First-principles data

When In4N2PSb (space group P3m1) (-2% biaxial strain in the (0001) plane) is calculated with r2SCAN+D3(BJ)-ATM (remark: doubtful), the strain energy is 6.234 meV/atom.
We ran LDA+U on MoMgSrBaO6 (space group F-43m) and found that its average ε∞ is 4.754, its zero-frequency electronic refractive index (directional average) is 2.180 and its birefringence (ne − no) is 0.000.
When Sr2SeI2 (space group P-3m1) is calculated with DFT-LDA, the computed Eg is 2.51 eV.
When SrO2 (space group Immm) is calculated with HSE06 hybrid DFT, the computed Eg is 4.20 eV.
We ran DFT (PBEsol) on PdZr2P3 (space group P-4m2) and found that its N(E) within ~0.2 eV of EF is 0.354 states/eV per atom, its shear modulus (VRH average) is 45.62 GPa, its VRH-averaged elastic modulus E is 124.2 GPa, its C11 is 219.0 GPa, its C12 is 121.7 GPa and its C13 is 110.9 GPa.
When Ca4TeSBr2 (space group P2/m) is calculated with DFT (PBEsol), the N(E) within ~0.4 eV of EF is 0.465 states/eV per atom, the shear modulus (VRH average) is 21.76 GPa, the VRH-averaged elastic modulus E is 54.40 GPa, the highest Γ-point phonon frequency of the simulation cell is 257.9 cm-1, the VRH Poisson's ratio is 0.250 and the polycrystalline P-wave velocity is 4.150 km/s.
When tetragonal lead(II) oxide (-1.5% biaxial strain in the (110) plane) is calculated with rVV10, the mean atomic volume is 20.2 Å³ per atom. When unstrained PbO (P4/nmm) is measured, the volume is 19.67 Å³/atom (182 K, diffraction).
We ran PET-OMAD-S (machine-learned potential) on InZnPS (space group R3m) and found that its compression modulus is 66 GPa.
We ran DFT-LDA on LuLiSi2O6 (space group R-3) and found that its electron band mass is 0.62 m0.
When Ga4NP2Sb (space group P-4m2) is calculated with DFT-LDA, the lowest zone-centre optic mode frequency (negative when imaginary) is 47.38 cm-1.
When RuLaBa2O6 (space group R-3) is calculated with r2SCAN meta-GGA (remark: not the ground state; without LO-TO splitting), the highest phonon wavenumber at q = 0 (without LO–TO splitting) is 740 cm-1.
We ran DFT-LDA on rhombohedral Sb (space group R-3m) (+1% biaxial strain in the (11-20) plane) (remark: doubtful: the k-mesh, or the interpolation on it, may be too coarse) and found that its N(E) within ~0.2 eV of EF is 0.076 states/eV per atom.